formula & space group & functional & result & expt. \\
\hline
MnFeRhAl & P-4m2 & DFT-r2SCAN & net spin moment 0.52 μB/atom & - \\
Rh2O3(II)-type Fe2O3 & - & r2SCAN+U & shear modulus 95.8 GPa; Young's modulus (Y) 250 GPa; Poisson's ratio ν 0.31; calculated density 5.38 g/cm^3; B 215 GPa; universal anisotropic index 0.08 & Fe2O3 (R-3c): Young's modulus = 228 GPa (298 K), bulk modulus = 231 GPa (powder, X-ray diffraction under hydrostatic compression below 30 kbar); Fe2O3 (hematite, R-3c): shear modulus = 91 GPa (298 K, isotropic average), Poisson's ratio = 0.28; Fe2O3 (hexagonal, R-3c): density = 5.24 g/cm³ \\
As3Sc8SeTe4 & R-3m & DFT-r2SCAN & position of the reflectivity dip 460 nm; reflectivity at the bottom of the spectral dip 29 % & - \\
BrI3Ti2 & Pmn21 & r2SCAN+U+rVV10 shifted to the HSE06 gap & refractive index along the a axis at 589 nm 2.27; RI at 589 nm (along b) 2.21; RI at 589 nm (along c) 2.12 & - \\
C18H18Br2N2 & P21/c & r2SCAN+rVV10 & electron effective mass 2.40 mₑ & - \\
MoNb4S8 & P63/mmc & DFT-r2SCAN & NN Nb–S separation 2.45 Å; NN Mo–S separation 2.47 Å & - \\
Au2LaSi & Cmcm & DFT-r2SCAN & La 5d PDOS at E_F (states/eV/La atom) 0.61; La 4f PDOS at E_F (states/eV/La atom) 0.090; Au 5d PDOS at E_F (states/eV/Au atom) 0.13; Si 3p PDOS at E_F (states/eV/Si atom) 0.63 & - \\
MgPd6Ti & P4/mmm & DFT-r2SCAN & bulk modulus K 164 GPa & - \\